Calculated properties

compound, space group, case, functional, remark, result, measured
Al4InPAs4, R3m, +0.75% uniaxial strain along [0001], r²SCAN, -, lattice parameter a 4.037 Å; lattice parameter c 50.02 Å; ρ 3.905 g/cm³; average nearest-neighbor distance ⟨d_NN⟩ 2.455 Å; shortest P–neighbor distance in the first coordination shell 2.387 Å; largest P–ligand distance in the first coordination shell 2.443 Å, -
TiSiC2, R3m, "+1% uniaxial strain along [0001], other dimensions held", sX-LDA, -, calculated VBM–CBM gap 1.74 eV, -
MoNbSe3Te, P3m1, -, rev-vdW-DF2, -, average volume per atom 22.9 Å^3/atom, -
indium gallium antimonide (InGa5Sb6), R3, "+2% biaxial strain in the (0001) plane, other dimensions held", r²SCAN0, -, calculated minimum direct band gap 1.066 eV, -
titanium platinum nickel germanide (Ti4Pt3NiGe4), R3m, -, PET-OMat-S (machine-learned potential), -, Voigt–Reuss–Hill shear modulus 61.88 GPa; VRH Young's modulus 163.0 GPa; C11 238.9 GPa; C12 109.3 GPa; C13 95.69 GPa; C33 255.9 GPa, -
potassium thallium aluminum fluoride (KTl2AlF6), Fm-3m, -, r²SCAN, -, E_form -2.98 eV atom⁻¹, -
Ti-Mo-Cu compound Ti2MoCu6, P6/mmm, -, GGA-PBEsol, -, K_0 175 GPa, -
L11-ordered CuAu, -, -, r²SCAN+SOC, -, E_form 0.01 eV atom⁻¹, "CuAu (CuAu I, P4/mmm): formation enthalpy -17.9 kJ/mol, or -0.0929 eV/atom (298 K)"
Ruddlesden-Popper Sr2TiO4, I4/mmm, -, HSE06, -, calculated minimum direct band gap 3.744 eV, -
Ca3SiO5, P-43m, -, GGA-PBEsol, -, Voigt–Reuss–Hill shear modulus 43.58 GPa; VRH Young's modulus 115.4 GPa; C11 144.9 GPa; C12 91.15 GPa; C44 60.24 GPa; highest Γ-point phonon frequency of the simulation cell 910.1 cm-1, Ca3SiO5 (phase not stated): Young's modulus 135 GPa
LuMgNO, P4/mmm, -, MACE-MPA-0 (machine-learned potential), -, lowest q = 0 optical phonon frequency ν_opt (minus sign if imaginary) 168.1 cm-1, -
LaNi2Ge2, I4/mmm, -, LDA, -, density of states N(E) averaged over approximately E_F ± 0.2 eV 0.801 states/eV per atom, -
CsIF6, R-3m, -, HSE06, -, calculated VBM–CBM gap 5.33 eV, -
ZrNbAs, I4/mmm, -0.8% biaxial strain in the (001) plane, HISS, without LO-TO splitting, highest optical phonon frequency at Γ 309 cm-1, -
Sr-Ca-Rh-Zn compound SrCa3Rh6Zn2, R3m, -, PET-OMat-S (machine-learned potential), -, transverse acoustic velocity v_T in polycrystalline form 2.309 km s⁻¹; θ_D from the mean sound velocity 291.0 K, -
lanthanum copper tin sulfide (LaCuSnS3), P21/m, "+2% biaxial strain in the (001) plane, other dimensions held", r²SCANh, -, calculated VBM–CBM gap 2.04 eV, -
ordered Mg0.25Hg0.75S, I-42m, -, GGA-PBEsol, -, lowest q = 0 optical phonon frequency ν_opt (minus sign if imaginary) 28.45 cm-1, -
titanium gallium carbide (Ti6Ga2C), P4/mmm, +2% uniaxial strain along [001], PET-MAD-S 1.6 (machine-learned potential), -, lowest q = 0 optical phonon frequency ν_opt (minus sign if imaginary) 121.4 cm-1, -
cobalt niobium oxide (CoNbO3), R-3, -, BLYP, not the ground state, net spin moment 0.40 μ_B/atom, -
fluorite-type In2Au, -, -, HSE06, doubtful: it includes the strain energy of another functional's geometry, E_form -0.27 eV atom⁻¹, formation enthalpy -18 kcal/mol (298.15 K)
Al4InSb3As2, R3m, on the lattice of GaAl4Sb3As2, r²SCAN, -, lowest q = 0 optical phonon frequency ν_opt (minus sign if imaginary) 36.51 cm-1, -
beryllium gallium aluminum telluride (BeGaAlTe4), I-4, "+1.6% biaxial strain in the (001) plane, other dimensions held", evGW0@r²SCAN, -, calculated minimum direct band gap 2.727 eV, -
B2PSb, R3m, -1% uniaxial strain along [11-20], GGA-PBEsol, "doubtful: differences from other cells or methods may come from unequal k-meshes, smearings or other settings", lowest q = 0 optical phonon frequency ν_opt (minus sign if imaginary) 81.79 cm-1, -
lutetium titanium oxide (Lu2Ti2O7), C2/m, +3% uniaxial strain along [001], GGA-PBEsol, without LO-TO splitting, highest optical phonon frequency at Γ 830 cm-1, -
Mg5SeS2Te2, Imm2, -, PBEsol+D3(BJ), -, directional harmonic mean hole mass ⟨1/m_h*⟩⁻¹ 0.515 m_0; mixing energy relative to Mg5Se3Te2 and Mg5S3Te2 in the Imm2 structure 1.752 meV per atom, -
barium strontium manganese oxide (Ba2SrMn2O8), R-3m, +1.5% biaxial strain in the (0001) plane, HSE12, -, net spin moment 0.31 μ_B/atom, -
scandium hafnium tin carbide (Sc2HfSnC), P4/mmm, -, GGA-PBEsol, -, "C33 303.8 GPa; C44 78.58 GPa; isotropically averaged Drude plasma energy 3.641 eV; bare in-plane plasma frequency ω_p,ab 3.603 eV; intraband plasma frequency ω_p (E ∥ c) 3.718 eV; direction-averaged ρλ 15.80 10⁻¹⁶ Ω m²", -
TbSBr, P4/nmm, -, PBEsol+U, without LO-TO splitting, highest optical phonon frequency at Γ 286 cm-1, -
calcium telluride (CaTe), P63/mmc, +0.5% uniaxial strain along [1-100], r²SCAN, without LO-TO splitting, highest optical phonon frequency at Γ 251 cm-1, -
Zr-Nb-W-Al compound ZrNbWAl9, Fmm2, -, GGA-PBEsol, doubtful, room-temperature resistivity 42.2 micro-ohm cm, -
Lu-Ir compound LuIr, P63/mmc, -, HSE06, -, average volume per atom 21.5 Å^3/atom, LuIr (Pm-3m): volume 18.46 Å³/atom (diffraction)
Na6K3As2P, Immm, -, GGA-PBEsol, -, lowest q = 0 optical phonon frequency ν_opt (minus sign if imaginary) 48.41 cm-1, -